Within PBE, As2Ga3P (P3m1, trigonal) (on the lattice of Al3PAs2) is found to have a calculated energy gap of 0.6 eV.
dihafnium nitride (P4_2/mnm, tetragonal) (+2% uniaxial strain along [001]) was studied in WC, where its calculated energy gap equals 0.0 eV.
Within revPBE, O6Pb2SnZr (R3m, rhombohedral) is found to have a calculated energy gap of 2.7 eV.
Within WC, AlGaNSb (Pmm2, orthorhombic) is found to have a calculated energy gap of 0.0 eV.
Within HSE06@PBE, carbon dioxide (P6_222, hexagonal) is found to have a calculated energy gap of 8.6 eV.
Within PBE0, marcasite iron disulfide (Pnnm, orthorhombic) (-0.8% uniaxial strain along [001]) is found to have a calculated energy gap of 2.7 eV.
Experimentally, Bi0.5Na0.5TiO3 (rhombohedral perovskite, R3c) has a band gap of 3.07 eV (powder, UV-vis absorption). sodium bismuth titanate (Fm-3m, cubic) was studied in HSE03, where its calculated energy gap equals 2.6 eV.
As measured, Al0.75Ga0.25N (alloy, wurtzite, P63mc) has a band gap of 5.25 eV (film, 300 K, deep-UV photoluminescence). GaAl3N4 (P3m1) (-1% biaxial strain in the (0001) plane) was studied in GW (G0W0 from PBEsol), where its calculated energy gap equals 4.9 eV.
Ba2SbVO6 (P4/mmm) (no spin) was studied in LDA+U, where its calculated energy gap equals 0.0 eV.
bismuth oxyselenide (I4/mmm, tetragonal) was studied in PBEsol, where its calculated energy gap equals 0.3 eV.
When unstrained MgGeO3 (Pbca) is measured, the optical gap is 5.68 eV (polycrystal, 295 K, diffuse reflectance). Within PBE, magnesium metagermanate (C2/m, monoclinic) (-0.75% uniaxial strain along [100]) is found to have a calculated energy gap of 2.7 eV.
Within LDA, AuKS5 (Ibam, orthorhombic) (remark: doubtful: it relaxed to a cell whose proportions differ from the given one's by over 8%) is found to have a calculated energy gap of 1.4 eV.